{"formula": "sodium chromium disulfide", "sg": "No. 164", "case": "on the lattice of NaCrSe2", "xc": "GGA-PBEsol", "highest spin moment of any atom [μ_B]": 2.972, "magnetocrystalline anisotropy energy (MAE, easy axis positive) [meV per atom]": 0.014, "E_MCA/V (easy axis positive) [MJ/m³]": 0.113, "orbital moment m_orb of the most strongly magnetic element [μ_B]": -0.024, "experiment": "unstrained NaCrS2 (O3-type layered, rhombohedral, R-3m): ordered moment = 3 μB (for Cr, quoted experimental value)"}
{"formula": "tetrafluorobenzene", "sg": "No. 14", "xc": "PBEsol+D3(BJ)", "computed Eg [eV]": 3.74}
{"formula": "carbon ditelluride", "sg": "No. 60", "case": "+1.6% biaxial strain in the (001) plane", "xc": "HSE06+D3", "computed Eg [eV]": 1.72}
{"formula": "Co3Fe8MnPd4", "sg": "No. 99", "xc": "GGA-PBEsol", "C13 [GPa]": 184.6, "C33 [GPa]": 272.2, "C44 [GPa]": 117.6, "highest spin moment of any atom [μ_B]": 2.957, "Poisson's ratio (Voigt–Reuss–Hill average)": 0.322, "longitudinal wave velocity of the polycrystalline aggregate [km/s]": 5.707}
{"formula": "FeIr2Al4", "sg": "I4/mmm", "case": "on the lattice of FeCo2Al4", "xc": "PBEsol+SOC", "magnetic moment [μB/atom]": 0.00}
{"formula": "AgHgIS", "sg": "No. 51", "case": "+0.8% biaxial strain in the (001) plane", "xc": "HSE", "computed minimum direct energy gap [eV]": 2.371, "hole conductivity effective mass (directional harmonic mean) [m₀]": 1.308}
{"formula": "PbGe3", "sg": "P-4m2", "case": "+0.5% biaxial strain in the (110) plane", "xc": "r²SCAN", "near-Fermi-level density of states (DOS, window half-width ≈ 0.2 eV) [states/eV per atom]": 0.082, "strain energy per atom [meV per atom]": 0.307, "average in-plane stress (tensile positive) [GPa]": 0.442}
{"formula": "BaFe2O6Sn", "sg": "No. 123", "xc": "MS-PBEl", "mean atomic volume [Å3/atom]": 11.9}
{"formula": "Ba3GeO", "sg": "No. 221", "case": "on the lattice of Ba3SnO", "xc": "MACE-MPA-0 (machine-learned potential)", "VRH shear modulus G [GPa]": 17.96, "isotropic Young's modulus in the Voigt–Reuss–Hill (VRH) scheme [GPa]": 44.71, "C11 [GPa]": 56.97, "C12 [GPa]": 15.23, "C44 [GPa]": 16.25, "Poisson's ratio (Voigt–Reuss–Hill average)": 0.244}
{"formula": "AgCa2Cl6Li", "sg": "No. 146", "case": "+2% biaxial strain in the (0001) plane", "xc": "LDA (VWN)", "computed minimum direct energy gap [eV]": 3.386}
{"formula": "vanadium diselenide", "sg": "No. 166", "case": "on the lattice of SnSe2", "xc": "r2SCAN+D3(BJ)", "near-Fermi-level density of states (DOS, window half-width ≈ 0.2 eV) [states/eV per atom]": 0.825, "spin polarisation in the vicinity of the Fermi level [%]": 78.33, "highest spin moment of any atom [μ_B]": 1.613}
{"formula": "FeGa2HgSr", "sg": "No. 123", "xc": "SevenNet-0 (machine-learned potential)", "remark": "not the ground state", "lowest zone-center optical phonon frequency (negative if imaginary) [cm⁻¹]": -45.90}
{"formula": "Hf3N8Ta5", "sg": "No. 38", "xc": "GGA-PBEsol", "Debye temperature ΘD from the average sound velocity [K]": 539.8}
{"formula": "CrO8RbS2", "sg": "No. 147", "xc": "mBJ", "remark": "doubtful", "electron effective mass [m₀]": 4.86}
{"formula": "carbon diselenide", "sg": "No. 60", "case": "at 2 GPa", "xc": "vdW-DF3-opt1", "computed minimum direct energy gap [eV]": 1.587}
{"formula": "Ga3N8Y5", "sg": "No. 21", "xc": "PET-OMat-S (machine-learned potential)", "mean atomic volume [Å3/atom]": 13.2}